Simulation summary

We ran HSE06 on Sr2ZrPt3Sb4 (P-4m2, No. 115) and found that its mean density of states in a window of roughly ±0.2 eV centred on E_F is 0.363 states/eV per atom.

We ran r2SCAN on Co4AgRu5 (P4/mmm, No. 123) (-1% uniaxial strain along [100]) and found that its mean density of states in a window of roughly ±0.2 eV centred on E_F is 1.157 states/eV per atom, its spin polarisation near the Fermi level is -6.23 % and its largest on-site spin moment is 1.425 Bohr magnetons.

When Hf2ReS3Se3 (Cm, No. 8) (+1% biaxial strain in the (001) plane) is calculated with vdW-DF-C09, the mean density of states in a window of roughly ±0.2 eV centred on E_F is 0.236 states/eV per atom.

When rock-salt lutetium bismuthide (Fm-3m, No. 225) (-0.5% uniaxial strain along [001]) is calculated with LDA+SOC, the mean density of states in a window of roughly ±0.2 eV centred on E_F is 0.188 states/eV per atom and the average v_F is 6.887 10⁵ m/s.

When Co5Pd4Ni (P3m1, No. 156) (+2% uniaxial strain along [1-100], other dimensions held) is calculated with r2SCAN, the mean density of states in a window of roughly ±0.2 eV centred on E_F is 0.857 states/eV per atom, the spin polarisation near the Fermi level is -69.17 % and the largest on-site spin moment is 2.134 Bohr magnetons.

When Hf3Mo2C2N3 (R3m, No. 160) is calculated with r2SCAN-L, the mean density of states in a window of roughly ±0.2 eV centred on E_F is 0.358 states/eV per atom.

When MgPtNiIn (F-43m) (at 8 GPa) is calculated with WC+SOC, the mean density of states in a window of roughly ±0.2 eV centred on E_F is 0.486 states/eV per atom and the average v_F is 6.763 10⁵ m/s.

In the lab, unstrained Fe3Sn (P63/mmc) shows an ordered moment of 2.2 μB (for Fe, saturation magnetisation). We ran HSEsol on Fe3Sn (P63/mmc, No. 194) (+1% biaxial strain in the (10-10) plane) and found that its mean density of states in a window of roughly ±0.2 eV centred on E_F is 0.309 states/eV per atom, its spin polarisation near the Fermi level is -20.40 % and its largest on-site spin moment is 3.024 Bohr magnetons.

We ran optB86b-vdW on NiZn2Al (P63/mmc) (on the lattice of PtZn2Al) and found that its mean density of states in a window of roughly ±0.2 eV centred on E_F is 0.280 states/eV per atom.

When LaFe2Ge (P63/mmc) is calculated with r2SCAN, the mean density of states in a window of roughly ±0.2 eV centred on E_F is 0.739 states/eV per atom, the spin polarisation near the Fermi level is -47.48 %, the modulus of rigidity (Hill average) is 36.57 GPa, the polycrystalline Young's modulus (Hill) is 95.34 GPa, the second-order elastic constant C11 is 183.8 GPa and the second-order elastic constant C12 is 68.44 GPa.

We ran MS-B86bl on Ta2In (I4/mmm) and found that its mean density of states in a window of roughly ±0.2 eV centred on E_F is 0.664 states/eV per atom and its average v_F is 4.186 10⁵ m/s.

We ran MS-PBEl on Cu4Ag3Sn3 (P3m1) (-4.5% biaxial strain in the (0001) plane) and found that its mean density of states in a window of roughly ±0.2 eV centred on E_F is 0.364 states/eV per atom.

When ZnSbP (P3m1, No. 156) is calculated with rSCAN, the mean density of states in a window of roughly ±0.2 eV centred on E_F is 0.342 states/eV per atom and the average v_F is 9.093 10⁵ m/s.

We ran HSEsol+SOC on Ti2Nb5 (C2/m, No. 12) (on the lattice of Ti2Mo5) and found that its mean density of states in a window of roughly ±0.2 eV centred on E_F is 1.175 states/eV per atom.

We ran r2SCAN on Ta3VCo2 (Fmm2, No. 42) (+1% uniaxial strain along [001]) and found that its mean density of states in a window of roughly ±0.2 eV centred on E_F is 0.891 states/eV per atom, its energy difference ΔE with respect to the unstrained lattice is 0.799 meV per atom and its uniaxial stress σ (positive in tension) is 1.732 GPa.

When Mo2STe3 (Pm) is calculated with optPBE-vdW, the mean density of states in a window of roughly ±0.2 eV centred on E_F is 0.322 states/eV per atom.